First-principles data

At the PBE level, orthorhombic CoWSi (space group Pnma, orthorhombic) shows a density of 11.87 g/cm³, a mean distance to the nearest neighbour of 2.357 Å, a lattice constant a of 6.060 Å, a lattice constant b of 3.619 Å, a lattice constant c of 6.912 Å and a mean distance from the Co site to its 4 nearest neighbours of 2.280 Å.

At the MACE-MPA-0 (machine-learned potential) level, orthorhombic In4PAs2Sb (space group Amm2, orthorhombic) (uniaxially strained by +1.6% along [010]) shows a volume of 30.6 Å³ per atom.

According to optB88-vdW, cubic In4P3N (space group P-43m, cubic) (+1.6% isotropic strain within the (001) plane) (remark: doubtful) has a density of states within about 0.2 eV of the Fermi level of 0.037 states/eV per atom.

According to GFN1-xTB (tight binding), cubic Al4SbAs3 (space group P-43m, cubic) (-0.75% isotropic strain within the (001) plane) (remark: without LO-TO splitting) has a highest zone-center phonon of 365 cm⁻¹.

According to LDA, trigonal Al2YScO6 (space group P-3m1, trigonal) (-1% isotropic strain within the (0001) plane) has a hole mass (harmonic mean over directions) of 1.171 m_e.

According to PBEsol, hexagonal SbTe (space group P63/mmc, hexagonal) (relaxed from the NiAs structure type) has a density of states within about 0.2 eV of the Fermi level of 0.531 states/eV per atom, a mean Fermi velocity of 9.220 10⁵ m/s and an energy relative to the P-3m1 structure of 165.4 meV/atom.

At the GFN1-xTB (tight binding) level, cubic Ag6MgCl8 (space group Fm-3m, cubic) (+1.6% isotropic strain within the (110) plane) shows a computed smallest direct gap of 1.907 eV.

According to PBEsol, D022 Pt3V (uniaxially strained by -1% along [110]) has a magnetic moment of 0.13 μB per atom. In experiments on unstrained Pt3V (I4/mmm), the saturation moment per atom is 0.025 μB (4.2 K, high-field magnetization to 150 kOe).